Computed values

| Formula | Space group | experiment | Theory | Remark | Top optical phonon [cm-1] |
|---|---|---|---|---|---|
| CuFeS2 | I-42d | - | DFT-HSE06 | without LO-TO splitting | 357 |
| CuAs2O4 | P42/mbc | highest zone-centre phonon 810 cm⁻¹ (micro-Raman) | rVV10 | without LO-TO splitting | 704 |
| zincblende MnS | - | MnS (rock salt, Fm-3m): highest zone-centre phonon 185 cm⁻¹ (infrared reflectance) | r²SCAN0 | without LO-TO splitting | 283 |
| delafossite CuInO2 | R-3m | highest zone-centre phonon 678 cm⁻¹ (3-layer polytype, powder, Raman) | DFT-HSE06 | without LO-TO splitting | 675 |
| cubic spinel ZnGa<sub>2</sub>O<sub>4</sub> | - | highest zone-centre phonon 714 cm⁻¹ (Raman) | revTPSS | without LO-TO splitting | 681 |
| xenotime YPO4 | I41/amd | highest zone-centre phonon 1056 cm⁻¹ (295 K, micro-Raman) | revPBE | without LO-TO splitting | 996 |
| AgGaTe<sub>2</sub> | I-42d | - | PET-MAD, harmonic, on a structure that the potential relaxed and DFT didn't | without LO-TO splitting | 194 |
| Ag2MoO4 | Fd-3m | highest zone-centre phonon 872 cm⁻¹ (powder, 295 K, micro-Raman) | DFT-HSE06 | without LO-TO splitting | 915 |
| tetragonal spinel Mn<sub>3</sub>O<sub>4</sub> | - | highest zone-centre phonon 660 cm⁻¹ (tetragonal spinel, single crystal, 300 K, Raman scattering) | vdW-DF3-opt2 | without LO-TO splitting | 593 |
| hcp Zn | - | highest zone-centre phonon 4.57 THz (hcp, 80 K, Γ3+ mode) | BLYP | it relaxed far from the starting structure; without LO-TO splitting | 69 |
| diamond-cubic Ge | Fd-3m | highest zone-centre phonon 300 cm⁻¹ (at room temperature, by Raman spectroscopy, on intrinsic Ge) | DFT-PBEsol | without LO-TO splitting | 285 |
| CsCl-type TlBr | - | zone-centre TO phonon 43 cm⁻¹ (table mostly at 300 K) | SCAN | without LO-TO splitting | 33 |
| KPb<sub>2</sub>Cl<sub>5</sub> | P2<sub>1</sub>/c | - | HSEsol | it relaxed far from the starting structure; without LO-TO splitting | 219 |
| α-Li<sub>2</sub>IrO<sub>3</sub> | C2/m | highest zone-centre phonon 640 cm⁻¹ (powder, micro-Raman) | vdW-DF-cx | without LO-TO splitting | 599 |
| tetragonal BiOI | P4/nmm | - | rev-vdW-DF2 | without LO-TO splitting | 425 |
| PtSe<sub>2</sub> | P-3m1 | - | r²SCAN+rVV10, harmonic | without LO-TO splitting | 227 |